Q: What does DFT-PBEsol give for Li2ThBr2I4 (C2/m, #12)?
A: The calculated lowest direct band-gap energy E_dir is 3.103 eV.

Q: What does GFN1-xTB (tight binding) give for zinc-blende Si0.5Ge0.5 (F-43m, #216) (under uniaxial strain of +2.25% in the [110] direction)?
A: The calculated band gap Eg is 0.2 eV.
Experimentally, Si0.5Ge0.5 (alloy, amorphous) has an optical gap of 1.43 eV (film, hydrogenated a-Si,Ge:H, about 50 at.% Ge, magnetron sputtered, Tauc plot).

Task: estimate the vdW-DF-cx result for Cu2Te2S (C2/m, #12) (biaxially strained by +3% in the (001) plane).
Answer: density of states N(E) averaged over approximately EF ± 0.2 eV 0.499 states/eV per atom, energy relative to the unstrained structure 3.595 meV atom⁻¹ and average of the two in-plane principal stresses (tension taken as positive) 0.680 GPa

Task: estimate the r2SCAN+rVV10 result for Pb3CdSe2Te2 (R-3m).
Answer: mean atomic volume 30 Å^3/atom

Q: What does PET-OMat-S (machine-learned potential) give for CaCoCu2 (R3m)?
A: The wavenumber of the lowest-lying optical phonon at the Brillouin zone centre (negative if imaginary) is 88.79 cm-1.

Q: What does DD-PBE0 give for BaCaSbF (P4/nmm)?
A: The calculated lowest direct band-gap energy E_dir is 2.220 eV.

Task: estimate the DFT-PBEsol result for BaTiP2S8 (P-3) (+1.5% biaxial strain in the (0001) plane).
Answer: wavenumber of the lowest-lying optical phonon at the Brillouin zone centre (negative if imaginary) 50.91 cm-1

Task: estimate the HSE12s result for Ti3GaAl2 (Cmmm, #65) (remark: without LO-TO splitting).
Answer: highest phonon wavenumber at q = 0 (without LO–TO splitting) 334 cm-1

Q: What does optB86b-vdW give for CuInSn (P2/m)?
A: The density of states N(E) averaged over approximately EF ± 0.2 eV is 0.322 states/eV per atom.

Task: estimate the r2SCAN+D3(BJ)+SOC result for ordered Ba0.5Ca0.5CuGa (P-3m1, #164).
Answer: mean atomic volume 23 Å^3/atom

Q: What does DFT (r2SCAN) give for Mg6SnAl (P4/mmm, #123)?
A: The E_form is -0.1 eV atom⁻¹.

Q: What does DFT (r2SCAN) give for ordered InTe0.5S0.5 (R3m, #160)?
A: The D_calc is 6.010 g/cm3, the ⟨dNN⟩ is 2.892 angstrom, the unit-cell parameter a is 4.111 angstrom, the lattice parameter c is 22.05 angstrom and the ⟨d⟩ from the In site to its 3 NNs is 2.912 angstrom.

Q: What does TPSS give for CsCl-type LiPd?
A: The mean atomic volume is 13 Å^3/atom.
As measured, LiPd (Pm-3m) has a volume of 13.31 Å³/atom (diffraction).

Q: What does SevenNet-0 (machine-learned potential) give for AlB2-type scandium diboride (under uniaxial strain of +3% in the [0001] direction)?
A: The wavenumber of the lowest-lying optical phonon at the Brillouin zone centre (negative if imaginary) is 293.9 cm-1.

Q: What does rVV10 give for MgThBr6 (P-31m, #162)?
A: The electron effective mass is 3.88 m₀.

Task: estimate the DFT-PBEsol result for MgCrCl6 (R-3, #148).
Answer: E_form -1.2 eV atom⁻¹

Task: estimate the PBEsol+DMFT result for YMnIrGe2 (F222, #22).
Answer: maximum PM-phase persistent d-shell moment 2.970 Bohr magnetons and maximum instantaneous local moment of a d shell 3.247 Bohr magnetons

Task: estimate the DFT-PBEsol result for Lu4N2O3 (C2/m).
Answer: electron effective mass 0.82 m₀

Task: estimate the DFT-PBEsol result for ScAlN2 (P4/nmm).
Answer: GH 172.6 GPa, Young's modulus E in the Hill approximation 411.8 GPa, second-order elastic constant C11 454.3 GPa, second-order elastic constant C12 57.52 GPa, second-order elastic constant C13 139.8 GPa and second-order elastic constant C33 434.5 GPa

Q: What does DFT-PBEsol give for Cs5CuO2Te (P4/mmm, #123) (remark: doubtful)?
A: The average electronic part of the relative permittivity is 3.882 and the isotropically averaged refractive index n(λ → ∞) is 1.970.

Task: estimate the DFT (r2SCAN) result for Ag2AuTlTiS4 (P-42m, #111) (remark: without LO-TO splitting).
Answer: highest phonon wavenumber at q = 0 (without LO–TO splitting) 391 cm-1

Task: estimate the hybrid DFT (HSE06) result for MnGaP2O8 (C2, #5) (remark: without LO-TO splitting).
Answer: highest phonon wavenumber at q = 0 (without LO–TO splitting) 1196 cm-1

Task: estimate the hybrid DFT (HSE06) result for indium(III) phosphate (InPO4) (I-4, #82).
Answer: electron effective mass 0.60 m₀

Task: estimate the HSE06+BSE result for RbK2LaCl6 (R3, #146) (under uniaxial strain of +3% in the [0001] direction) (remark: doubtful).
Answer: lowest direct exciton binding energy 2.376 eV, lowest optically allowed excitonic transition energy 5.076 eV and n_BSE(589 nm) 1.686

Task: estimate the DFT-PBEsol result for NiPt5Cu4Ga2 (C2/m, #12).
Answer: density of states N(E) averaged over approximately EF ± 0.4 eV 0.473 states/eV per atom, GH 72.84 GPa, Young's modulus E in the Hill approximation 196.4 GPa, highest Gamma-point phonon wavenumber of the calculated cell 242.3 cm-1, ΔH_mix relative to Ni3Cu2Ga (Cmmm) and Pt3Cu2Ga (Cmmm) -1.064 meV atom⁻¹ and Poisson's ratio from the Hill-averaged bulk and shear moduli 0.349

Q: What does DFT (LDA) give for ordered ZnSe0.5Te0.5 (I-42d, #122) (remark: without LO-TO splitting)?
A: The highest phonon wavenumber at q = 0 (without LO–TO splitting) is 225 cm-1.

Q: What does DFT-PBEsol give for In2NAs (P3m1) (-3% biaxial strain in the (10-10) plane) (remark: doubtful)?
A: The electrical resistivity at 300 K is 63 μΩ-cm.

Task: estimate the revTPSS result for omega-phase zirconium.
Answer: mean atomic volume 23 Å^3/atom
As measured, Zr (Im-3m) has a volume of 23.72 Å³/atom (diffraction).

Q: What does mBJ give for NaAg3HfS4 (P-43m, #215) (under +1.12% shear between [001] and [110])?
A: The calculated band gap Eg is 2.7 eV.

Task: estimate the DFT-PBEsol result for Sr4CoAu (P4/mmm, #123).
Answer: mean atomic volume 33 Å^3/atom

Q: What does DFT (r2SCAN) give for ordered In0.2Al0.8Sb0.2As0.8 (Imm2, #44)?
A: The mean atomic volume is 25 Å^3/atom.

Task: estimate the DFT (r2SCAN) result for CaAuSi (P4/nmm, #129) (fixed CaRhSi cell).
Answer: density of states N(E) averaged over approximately EF ± 0.2 eV 0.477 states/eV per atom, ħω_p (directional average) 3.488 eV, free-carrier plasma energy in the ab plane 3.942 eV, intraband plasma frequency ωp (E ∥ c) 2.327 eV, direction-averaged ρλ 17.98 10⁻¹⁶ Ω m² and ρλ figure of merit for basal-plane transport 14.30 10⁻¹⁶ Ω m²